silver copper gallium antimonide (Ag₃Cu₃GaSb) in R3m, #160 | PET-OMat-S (machine-learned potential) | V/N 16.7 Å³ per atom
manganese sulfide (MnS₂) in Pa3̄, #205 | MACE-MPA-0 (machine-learned potential) | V/N 13.7 Å³ per atom
Nb₂CSi in Pmmn, #59, under 12 GPa pressure | PET-MAD-S 1.6 (machine-learned potential) | V/N 13.3 Å³ per atom
NiPt in R-3m, spins ferromagnetic | PBE | V/N 13.6 Å³ per atom
Fe-Ni compound FeNi₂ in I4/mmm, #139 | MEAM (force field) | V/N 11.3 Å³ per atom
cubic InP in F4̄3m, #216, under biaxial strain of -1.2% in the (110) plane | LDA | V/N 24.3 Å³ per atom; vs measured: unstrained InP (F-43m): volume 25.41 Å³/atom (diffraction)
Nb₄S₅Se₃ in P3m1, #156, under biaxial strain of +2% in the (0001) plane | GFN1-xTB (tight binding) | V/N 17.0 Å³ per atom
InGa₂PAs₂ in Imm2, #44 | PBE | V/N 24.5 Å³ per atom
tungsten molybdenum oxide (W₃MoO₁₂) in P4, #75, [001] axis strained uniaxially by -3% | PBE | V/N 13.9 Å³ per atom
strontium niobium titanium oxide (Sr₂NbTiO₆) in P4/mmm, #123 | PBE | V/N 12.9 Å³ per atom
nickel bismuth antimonide (Ni₄Bi₃Sb) in P6̄m2, #187, [11̄00] axis strained uniaxially by -3% | PBEsol | V/N 18.2 Å³ per atom
NbSbI in P3m1, #156 | PBE+D3(BJ) | V/N 25.3 Å³ per atom
Ti₄Si₃Ge in P2/m, #10 | r²SCAN | V/N 14.9 Å³ per atom
TaNb2P3 in Fdd2 | PBEsol | V/N 15.5 Å³ per atom
HfTiZr2O8 in I-42m, +1.5% uniaxial strain along [001] | PET-OMat-S (machine-learned potential) | V/N 11.3 Å³ per atom
barium zirconium ruthenium oxide (Ba₂ZrRuO₆) in Fm3̄m, #225 | PBE | V/N 14.1 Å³ per atom
Ga₅P₂As₂Sb in I4̄m2, #119 | LDA | V/N 22.1 Å³ per atom
zinc-blende BP in F4̄3m, #216, under biaxial strain of +1.6% in the (001) plane | PET-MAD-S 1.6 (machine-learned potential) | V/N 12.0 Å³ per atom; vs measured: unstrained BP (F-43m): volume 11.68 Å³/atom (diffraction)
Ag-Ni compound AgNi in P4/mmm, #123, [001] axis strained uniaxially by -1.2% | EAM (force field) | V/N 14.5 Å³ per atom
Fe-Co-Pt compound FeCo₂Pt in Fm3̄m, #225 | PET-OMat-S (machine-learned potential) | V/N 12.6 Å³ per atom
Fe-Pt compound Fe₄Pt in I4/mmm, #139 | PBE | V/N 12.7 Å³ per atom
Ni2PtCuAl2 in P-4m2, at 5 GPa | PET-OMat-S (machine-learned potential) | V/N 14.9 Å³ per atom
alpha-SnO in P4/nmm, #129 | rev-vdW-DF2 | V/N 17.9 Å³ per atom; vs measured: volume 18.13 Å³/atom (296 K, diffraction)
tantalum titanium silicide (TaTiSi₂) in Cmmm, #65 | LDA | V/N 14.6 Å³ per atom